At the HSE06 level, rhombohedral Mg7S5Se2 (R-3m, #166) shows a cell parameter a of 3.723 Å, a c-axis lattice parameter of 63.84 Å, a mass per unit volume of 3.175 g/cc, a mean nearest-neighbour (NN) spacing of 2.623 Å, a shortest center-to-vertex distance in the Se coordination polyhedron of 2.683 Å and a first-shell Se bond distance (max.) of 2.683 Å.

According to r2SCAN, trigonal Pt2Ni3Pb4 (P3m1, #156) has a cell parameter a of 4.324 Å, a c-axis lattice parameter of 10.56 Å, a mass per unit volume of 13.55 g/cc, a mean nearest-neighbour (NN) spacing of 2.637 Å, a shortest center-to-vertex distance in the Pb coordination polyhedron of 2.503 Å and a first-shell Pb bond distance (max.) of 2.919 Å.

According to HSE06+D3, CO2 (P42/mnm) (remark: doubtful: two programs disagree under rVV10) has a cell parameter a of 4.338 Å.

According to r2SCAN, monoclinic Y2Cr2C3 (C2/m, #12) (-1% biaxial strain parallel to (001)) has a cell parameter a of 10.28 Å, a lattice parameter b of 3.345 Å, a c-axis lattice parameter of 5.594 Å, a mass per unit volume of 5.700 g/cc, a mean nearest-neighbour (NN) spacing of 2.062 Å and a shortest center-to-vertex distance in the C coordination polyhedron of 1.867 Å.

According to PBEsol, β-chromium orthophosphate (spin-unpolarized) has a cell parameter a of 5.381 Å, a lattice parameter b of 7.831 Å, a c-axis lattice parameter of 5.465 Å, a mass per unit volume of 4.238 g/cc and a mean nearest-neighbour (NN) spacing of 1.603 Å. Measurements on CrPO4 (Cmcm) find a = 5.165, b = 7.75, c = 6.131 Å (on the paper's own axes).

At the r2SCAN level, tetragonal RuNi3Al4 (P4/mmm, #123) shows a cell parameter a of 5.717 Å, a c-axis lattice parameter of 2.973 Å, a mass per unit volume of 6.579 g/cc and a mean nearest-neighbour (NN) spacing of 2.499 Å.

According to rVV10, Zr2S3Se (Fmm2) (at 8 GPa) has a cell parameter a of 6.104 Å, a lattice parameter b of 9.030 Å, a c-axis lattice parameter of 7.908 Å, a mass per unit volume of 5.450 g/cc, a mean nearest-neighbour (NN) spacing of 2.528 Å and a shortest center-to-vertex distance in the Se coordination polyhedron of 2.378 Å.

At the r2SCAN level, monoclinic ordered Sn0.75Ge0.25Te (P2/c, #13) (-1.5% [001] uniaxial strain) shows a cell parameter a of 7.751 Å, a lattice parameter b of 9.002 Å, a c-axis lattice parameter of 7.567 Å, a mass per unit volume of 6.271 g/cc, a mean nearest-neighbour (NN) spacing of 2.998 Å and a shortest center-to-vertex distance in the Sn coordination polyhedron of 3.060 Å.